{"formula": "Sn2Co4LuLa3", "sg": "Amm2", "case": "at a pressure of 3 GPa", "xc": "BEEF-vdW", "net magnetic moment μ [μB per atom]": 0.2}
{"formula": "wurtzite-stannite Cu2CdGeS4", "sg": "Pmn21", "case": "+1% biaxial strain in the (010) plane, other dimensions held", "xc": "HSE", "calculated direct band gap [eV]": 1.709, "strain energy E_s [meV atom⁻¹]": 1.601, "⟨σ_∥⟩ (tension positive) [GPa]": 1.614, "measured": "unstrained Cu2CdGeS4 (orthorhombic, Pmn21): band gap = 2.05 eV"}
{"formula": "WSe2 (tungsten(IV) selenide)", "sg": "P-6m2", "case": "at a pressure of 2 GPa", "xc": "r2SCAN+rVV10", "hole effective mass (harmonic mean over directions) [m_e]": 0.838, "measured": "WSe2 (1H monolayer, P63/mmc): hole mass = 0.42 m_e (monolayer, doped, scanning SET compressibility)"}
{"formula": "InTaO4", "sg": "C2", "xc": "HSE", "E_f [eV atom⁻¹]": -2.4}